Simulation summary

| Crystal | Symmetry | System | Theory | Calculated band gap [eV] | measured |
|---|---|---|---|---|---|
| antimony selenide | Pnma | ultrathin sheet, 2 ML | DFT (LDA) | 0.66 | bulk Sb2Se3 (orthorhombic, Pnma): band gap = 1.2 eV (0 K, approximate) |
| InGaAsBi | R3m | - | HSE06+D4 | 0.00 | - |
| ordered KCl0.5Br0.5 | R-3m | (11-20) facet, film thickness 6.8 Å | HSE06@PBE | 5.00 | - |
| MgCd2Zn3O6 | C2 | - | hybrid DFT (HSE06) | 2.05 | - |
| Al5Cu2Ni3 | C2/m | - | DFT-PBE | 0.00 | - |
| Sn3SSe5 | Cm | - | HSE06@PBE | 1.28 | Sn3SSe5 (alloy, P-3m1): optical gap = 1.41 eV (300 K, piezoreflectance) |
| PbSnS2 | R-3m | (10-10) facet, film thickness 4.8 Å | HSE06@PBE | 1.43 | bulk PbSnS2 (Pnma): optical gap = 1.05 eV |
| In2Ga3As5 | C2 | (100) surface, 13.8 Å film | DFT-PBE | 0.85 | Ga0.6In0.4As (alloy, F-43m): band gap = 0.9 eV (polycrystal, direct, n-type, extrapolated to 0 K, optical absorption) |
| zirconia | Pca21 | (100) facet, film thickness 5.3 Å | PBE0@PBE | 6.40 | bulk ZrO2 (P21/c): band gap = 5.5 eV |
| alpha-lithium gallate | - | - | HSE06@PBE | 5.73 | LiGaO2 (Pna21): optical gap = 5.6 eV (at an unstated temperature, on a sample made by ion exchange) |
| ordered Si0.5Ge0.25Sn0.25 | R3m | (11-20) facet, 4.1 Å thick hydrogen-passivated film | PBE+D3 | 2.18 | - |
| FeB-type HfSi | Pnma | (001) surface, 7.8 Å film | DFT (LDA) | 0.00 | - |